Computed values

Calculations on Ba₄Sb₂O₉ in C2/c (start: r²SCAN) with GW (G0W0 from r2SCAN) yield a calculated bandgap of 3.32 eV.
Calculations on SnTiFeO₆ in P-42₁m with r2SCAN+U+rVV10 yield a calculated bandgap of 1.02 eV.
Calculations on GaMn₂SrAsO₃ in I4mm with HSE yield a calculated bandgap of 1.24 eV.
With r²SCAN, we obtain for Cr₂MgSi₂ in I4/mmm a calculated bandgap of 0.00 eV.
With r2SCAN+U, we obtain for FeMg₂O₃ in P2₁/m a calculated bandgap of 2.75 eV.
With DD-RSH-CAM, we obtain for elemental sulfur in I222 a calculated bandgap of 4.06 eV. Experiment gives S (Fddd) a band gap of 2.5 eV.
Calculations on B₁₇C₅ in P1 with HSE yield a calculated bandgap of 4.06 eV.
With HSE, we obtain for SbS₂ in C2/m a calculated bandgap of 1.72 eV.
With HSE, we obtain for VNbO₅ in Pmn2₁ a calculated bandgap of 3.26 eV.
With DD-r2SCANH, we obtain for MgSiO3 in C2/m a calculated bandgap of 8.72 eV. In the lab, MgSiO3 (enstatite, Pbca) shows a band gap of 8.8 eV (300 K, normal-incidence specular reflectance).
With r2SCAN+U+rVV10, we obtain for TiCoYI₇ in C2/m a calculated bandgap of 0.88 eV.
With r²SCAN, we obtain for Nb5O7 in Cmmm a calculated bandgap of 0.00 eV.
With r2SCAN+rVV10, we obtain for Nb₂GaAgS₅ in Pmn2₁ a calculated bandgap of 0.08 eV.
With r2SCAN+U, we obtain for samarium copper oxide in Cmce (remark: 4f levels left out) a calculated bandgap of 1.01 eV. Experiment gives Sm2CuO4 (I4/mmm) an optical gap of 1.2 eV.
Calculations on CrAlSc₃N₅ in Pm with r²SCAN yield a calculated bandgap of 0.65 eV.
With r2SCAN+rVV10, we obtain for CoAgAs in P-62m a calculated bandgap of 0.00 eV.
Calculations on magnesium tellurite in Pbca with HSE yield a calculated bandgap of 4.88 eV.
Calculations on AlFeNaH₆ in P312 with HSE yield a calculated bandgap of 3.51 eV.
Calculations on IrPdCa₂F₈ in P-1 with HSE yield a calculated bandgap of 1.64 eV.
With HSE, we obtain for ThRa₂O₄ in Pbca a calculated bandgap of 4.06 eV.
With r²SCAN, we obtain for Hf₂GeN₄ in Pmma a calculated bandgap of 0.00 eV.
Calculations on beryllium orthosilicate in Pnma (non-spin-polarized) with r²SCAN yield a calculated bandgap of 6.96 eV. When Be2SiO4 (R-3) is measured, the band gap is 8.5 eV (single crystal, 300 K, estimate from VUV reflection and luminescence excitation spectra).
With r²SCAN, we obtain for VNb₃K₂O₁₁ in P1 a calculated bandgap of 1.96 eV.
Calculations on Al₅In₄Be₄LiSi₆N₂₀ in Pc with HSE yield a calculated bandgap of 4.50 eV.